Calculated properties

## alpha-YSF
CHGNet 0.3.0 (machine-learned potential) results
average volume per atom: 16.5 A^3/atom
measured: YSF (P63/mmc): volume = 19.88 Å³/atom (diffraction)